{"compound": "CsRbTl2BrCl5", "space_group": "#44", "method": "DFT (PBEsol)", "theoretical electronic band gap [eV]": 0.64}
{"compound": "Pb2TiHfO6", "space_group": "P4/mmm", "system": "at 4 GPa", "method": "GLLB-SC", "theoretical electronic band gap [eV]": 3.20}
{"compound": "wurtzite CdO", "space_group": "P63mc", "method": "DFT (PBEsol)", "cell volume per atom [Å3/atom]": 16.3, "experimental value": "CdO (Fm-3m): volume 12.95 Å³/atom (diffraction)"}
{"compound": "NaScHfTiO6", "space_group": "#216", "method": "MACE-MPA-0 (machine-learned potential)", "cell volume per atom [Å3/atom]": 12.4}
{"compound": "AgSbS2", "space_group": "#47", "method": "DFT (PBEsol)", "longest Sb bond length in the first coordination shell [Å]": 2.687}
{"compound": "SrI2", "space_group": "#225", "system": "biaxially strained by -1.5% in the (001) plane", "method": "GLLB-SC", "remark": "doubtful", "me* [m₀]": 0.51}
{"compound": "InAgOTe", "space_group": "#156", "method": "HSEsol", "theoretical electronic band gap [eV]": 0.00}
{"compound": "Ni3Au", "space_group": "#221", "method": "DFT (LDA)", "electronic density of states near the Fermi level (within about 0.2 eV) [states/eV per atom]": 1.726, "spin polarisation near the Fermi level [%]": -76.77, "maximum site-projected spin moment [Bohr magnetons]": 0.459}
{"compound": "Fe2CoMn", "space_group": "#160", "system": "lattice fixed to that of Fe2CoPt", "method": "BLYP", "electronic density of states near the Fermi level (within about 0.2 eV) [states/eV per atom]": 1.134, "⟨vF⟩ [10⁵ m/s]": 2.567, "spin polarisation near the Fermi level [%]": -29.85, "maximum site-projected spin moment [Bohr magnetons]": 2.920}
{"compound": "K2HfF6", "space_group": "#15", "system": "biaxially strained by +2% in the (001) plane", "method": "DFT (LDA)", "theoretical Eg^dir [eV]": 6.717}
{"compound": "CaCl2", "system": "2D sheet, isotropic in-plane strain of +1.2%", "method": "revPBE+D3(BJ)", "electron affinity (EA) [eV]": 2.21}
{"compound": "ZrSiC2", "space_group": "#160", "method": "SevenNet-l3i5 (machine-learned potential)", "remark": "without LO-TO splitting", "top zone-centre optical mode [cm⁻¹]": 735}
{"compound": "SnGeSc4Te8", "space_group": "C222", "system": "+3% biaxial strain in the (001) plane, other dimensions held", "method": "DFT (PBE)", "remark": "doubtful", "strain energy [meV per atom]": 15.61}
{"compound": "wurtzite ZnSe", "method": "DFT (PBEsol)", "energy difference ΔE with respect to the zincblende phase [meV per atom]": 2.58}
{"compound": "fcc Pt", "method": "DFT (r2SCAN)", "cell volume per atom [Å3/atom]": 15.3, "experimental value": "volume 15.08 Å³/atom (diffraction)"}
{"compound": "CdZn9", "space_group": "Amm2", "method": "DFT (r2SCAN)", "a-axis lattice constant [Å]": 4.445, "b [Å]": 2.777, "cell parameter along the c axis [Å]": 24.24, "density ρ [g/cm³]": 7.778, "avg. NN distance rNN [Å]": 2.708, "shortest Zn–neighbor distance in the first coordination shell [Å]": 2.693}
{"compound": "BeZnO2", "space_group": "#156", "method": "SevenNet-0 (machine-learned potential)", "cell volume per atom [Å3/atom]": 9.6}
{"compound": "wurtzite BN", "method": "DFT (LDA)", "remark": "without LO-TO splitting", "top zone-centre optical mode [cm⁻¹]": 1135, "experimental value": "BN (hexagonal, P63/mmc): highest zone-centre phonon 1370 cm⁻¹ (Lorentz oscillator parameters from literature infrared data)"}
{"compound": "CrFeNi2", "space_group": "#47", "system": "biaxially strained by +0.8% in the (001) plane", "method": "DFT (PBE)", "longest Ni bond length in the first coordination shell [Å]": 2.550, "out-of-plane strain normal to (001) [%]": -0.389}
{"compound": "Mg2CdAsP", "space_group": "#25", "system": "-3.6% uniaxial deformation along [010]", "method": "PET-OMAD-S (machine-learned potential)", "cell volume per atom [Å3/atom]": 20.0}
{"compound": "rock-salt YbSe", "space_group": "#225", "system": "biaxially strained by +1% in the (001) plane", "method": "DFT (PBEsol)", "remark": "doubtful", "avg. NN distance rNN [Å]": 2.891, "shortest Yb–neighbor distance in the first coordination shell [Å]": 2.891, "longest Yb bond length in the first coordination shell [Å]": 2.926}
{"compound": "InGaAlP3", "space_group": "#156", "method": "GFN1-xTB (tight binding)", "elastic stiffness constant C44 [GPa]": 28.94, "ν (Hill average)": 0.300, "hardness (Vickers, empirical estimate) [GPa]": 4.918, "aggregate compressional wave velocity VP [km s⁻¹]": 5.608, "transverse acoustic velocity vT in polycrystalline form [km s⁻¹]": 2.995, "Debye temperature from elastic wave velocities [K]": 349.2}
{"compound": "AlAsS2Se2", "space_group": "#81", "system": "-2% uniaxial deformation along [110]", "method": "PBE+D3(BJ)", "remark": "doubtful: the differences between the cells may be largely numerical noise or rounding", "harmonic average of the effective mass of holes over crystal directions [m₀]": 0.674}
{"compound": "Si7C3Ge4", "space_group": "#160", "system": "biaxially strained by -1% in the (0001) plane", "method": "DFT (PBE)", "out-of-plane strain normal to (0001) [%]": 0.619}
{"compound": "Pb5STe4", "space_group": "I4/mmm", "system": "at 0.5 GPa", "method": "DFT (PBE)", "theoretical Eg^dir [eV]": 0.470}
{"compound": "WMoSe4", "system": "sheet, +1% biaxial strain in its plane", "method": "Stillinger-Weber (force field)", "lowest ω_opt(Γ) (< 0 if imaginary) [cm⁻¹]": 121.2}
{"compound": "MgZnAsI", "space_group": "#156", "method": "PBE+D3", "harmonic average of the effective mass of holes over crystal directions [m₀]": 0.385}
{"compound": "MgZnO2", "space_group": "R3m", "method": "DFT (LDA)", "cell volume per atom [Å3/atom]": 11.5}
{"compound": "RbCaInP2", "space_group": "#115", "system": "biaxially strained by -1.2% in the (001) plane", "method": "GW (G0W0@PBE)", "theoretical Eg^dir [eV]": 1.801}
{"compound": "SrMgNi4O8", "space_group": "#119", "system": "antiferromagnetic order between adjacent (100) planes", "method": "PBEsol+U", "maximum site-projected spin moment [Bohr magnetons]": 0.897}
{"compound": "In2TeS", "space_group": "#69", "system": "biaxially strained by -1% in the (001) plane", "method": "DFT (r2SCAN)", "theoretical electronic band gap [eV]": 0.20}
{"compound": "Li2CoVF7", "space_group": "#74", "method": "PBE+U", "maximum site-projected spin moment [Bohr magnetons]": 2.790}